{"formula": "magnesium orthostannate", "sg": "Pbam, #55", "xc": "r²SCAN", "magnetization M [μB/atom]": 0.00}
{"formula": "gadolinium titanium niobate", "sg": "Pnc2, #30", "xc": "HSE", "calculated minimum vertical gap between the valence and conduction bands [eV]": 4.93}
{"formula": "Pt3GaGe5", "sg": "Imm2, #44", "case": "(010) surface plane", "xc": "r²SCAN", "WF [eV]": 4.91}
{"formula": "Sr8Hf3Ge5O24", "sg": "I41/a, #88", "case": "(100) surface plane", "xc": "r²SCAN", "remark": "perhaps lowered by a distortion", "surface energy [J/m2]": 1.78}
{"formula": "BaThS3", "sg": "Cmcm, #63", "xc": "r²SCAN", "magnetization M [μB/atom]": 0.00}
{"formula": "Ti3MnSb2", "sg": "P4/nmm, #129", "xc": "r²SCAN", "cell volume per atom [Å^3/atom]": 19.2}
{"formula": "Mo3NiGe3Si", "sg": "R3", "case": "(11-23) surface, no spin", "xc": "r²SCAN", "surface energy [J/m2]": 1.68}
{"formula": "Zn3Ga6SnGe2As3P9", "sg": "Cm, #8", "xc": "GGA-PBEsol", "formation energy [eV per atom]": -0.28}
{"formula": "Li2ZnSnTe4", "sg": "I-4", "xc": "r2SCAN+rVV10", "calculated minimum vertical gap between the valence and conduction bands [eV]": 1.58}
{"formula": "Cu2InGaSe4", "sg": "Pmn21, #31", "xc": "r²SCAN", "calculated minimum vertical gap between the valence and conduction bands [eV]": 0.16}
{"formula": "NiIr4", "sg": "I4/m, #87", "xc": "r²SCAN", "magnetization M [μB/atom]": 0.24}
{"formula": "LuMnB2", "sg": "Pnma, #62", "case": "(100) surface plane", "xc": "r²SCAN", "surface energy [J/m2]": 2.33}
{"formula": "Li4Sn", "sg": "P213, #198", "xc": "r2SCAN+rVV10", "D_calc [g/cm^3]": 2.59, "formation energy ΔE_cp relative to the most competing phases [meV per atom]": 21, "cohesive energy per atom [eV per atom]": 2.37}
{"formula": "PbMgTeO6", "sg": "P42nm, #102", "xc": "r2SCAN+rVV10", "calculated E_gap [eV]": 0.99}
{"formula": "Y4GaTe3", "sg": "P4122, #91", "case": "(110) surface plane", "xc": "r²SCAN", "r2SCAN E_ads(NH3, molecular) [eV]": -1.10}
{"formula": "RbGaH3", "sg": "P-1, #2", "xc": "HSE", "calculated E_gap [eV]": 4.25}
{"formula": "RbThIr3Ge3", "sg": "P4/nmm, #129", "xc": "r2SCAN+rVV10", "shear modulus G [GPa]": 21, "Young's modulus of elasticity [GPa]": 52}
{"formula": "ThZr2CTe", "sg": "Cmcm, #63", "xc": "r²SCAN", "formation energy [eV per atom]": -0.72}
{"formula": "InAsS4", "sg": "I-4, #82", "xc": "r2SCAN+rVV10", "cell volume per atom [Å^3/atom]": 25.3}
{"formula": "rutile chromium dioxide", "sg": "P42/mnm, #136", "xc": "r²SCAN", "cell volume per atom [Å^3/atom]": 9.4, "measured": "volume 9.50 Å³/atom (diffraction)"}
{"formula": "LuSb3Se6", "sg": "P21/c, #14", "case": "(001) surface plane, slab: large", "xc": "the study of adsorption in HSE06+D4 (starting from r2SCAN+rVV10's structures)", "energy of adsorption of CO from the D4-corrected HSE06 hybrid functional [eV]": -0.59}
{"formula": "VNiSb", "sg": "F-43m, #216", "xc": "r²SCAN", "magnetization M [μB/atom]": 0.67}
{"formula": "indium bismuthide", "sg": "P4/nmm, #129", "case": "(001) surface plane", "xc": "RPBE", "adsorption energy of CO calculated with the RPBE functional [eV]": -0.01, "adsorption energy of COOH calculated with the RPBE functional [eV]": 0.66, "difference in adsorption energies ΔΔE_ads(CO − COOH) at the RPBE level [eV]": -0.67}
{"formula": "HfTaMn4", "sg": "P-6m2", "case": "(11-22) surface", "xc": "r²SCAN", "surface energy [J/m2]": 2.32}
{"formula": "Ba6Cm2Mo3O18", "sg": "R-3, #148", "xc": "r2SCAN+U", "remark": "the magnetic order is undecided", "site magnetic moment (max.) [Bohr magnetons]": 6.23, "saturation magnetisation μ_0M_s [T]": 0.36, "energetic preference for ferromagnetism over the lowest-lying alternative ordering [meV per magnetic atom]": 0.0}
{"formula": "Ni11O10", "sg": "P-3m1, #164", "xc": "r²SCAN", "shear modulus G [GPa]": 97, "Young's modulus of elasticity [GPa]": 251}
{"formula": "Ni2FeGa", "sg": "P4/mmm", "xc": "r²SCAN", "site magnetic moment (max.) [Bohr magnetons]": 2.96, "saturation magnetisation μ_0M_s [T]": 0.98, "unsigned degree of spin polarisation at E_F [%]": 8, "energetic preference for ferromagnetism over the lowest-lying alternative ordering [meV per magnetic atom]": 14, "measured": "Ni2FeGa (orthorhombic martensite): saturation moment per atom 0.792 μB (5 K)"}
{"formula": "Ti2RuAu2", "sg": "I4/mmm, #139", "case": "(112) surface plane", "xc": "r²SCAN", "surface energy [J/m2]": 1.50}
{"formula": "KS9", "sg": "C2, #5", "xc": "r2SCAN+rVV10", "bulk modulus B [GPa]": 10}
{"formula": "HfNi2Pt", "sg": "Cmcm", "xc": "r²SCAN", "shear modulus G [GPa]": 87, "Young's modulus of elasticity [GPa]": 231}
{"formula": "MgNbRhZn", "sg": "F-43m", "case": "(210) surface", "xc": "r²SCAN", "remark": "may be polar", "surface energy [J/m2]": 1.83}
{"formula": "Lu2OsAl3", "sg": "P63/mmc, #194", "case": "(10-10) surface plane", "xc": "r²SCAN", "WF [eV]": 3.39}